{"formula": "SrHfO3", "sg": "R-3c", "case": "Nb substituting for Hf, 1 in 6", "xc": "r²SCAN+D3(BJ)", "computed maximum gap around the Fermi energy [eV]": 3.270, "computed energy gap between occupied and unoccupied states [eV]": 0.084, "observed": "undoped SrHfO3 (cubic perovskite, Pm-3m): band gap 6.1 eV"}
{"formula": "2H-WTe₂", "sg": "No. 194", "case": "Ti_W defect, 12.5% Ti", "xc": "PBE0", "remark": "doubtful: a hybrid seldom loses a moment, so this one has probably kept a false state from its start", "computed maximum gap around the Fermi energy [eV]": 1.000, "computed energy gap between occupied and unoccupied states [eV]": 1.000, "total spin moment per cell [μB]": 0.000, "maximum local spin moment [μB]": 0.000, "observed": "WTe2 (1T' monolayer, Pmn21): band gap 0.06 eV (monolayer, film, doped, ARPES)"}
{"formula": "orthorhombic Al₂InScN₄", "sg": "No. 25", "xc": "mBJ", "computed maximum gap around the Fermi energy [eV]": 2.460, "computed energy gap between occupied and unoccupied states [eV]": 2.460}
{"formula": "tetragonal Ga₂S₂Te", "sg": "No. 109", "case": "Hf_Ga defect, 1 in 16", "xc": "r2SCAN", "computed maximum gap around the Fermi energy [eV]": 1.837, "computed energy gap between occupied and unoccupied states [eV]": 0.237}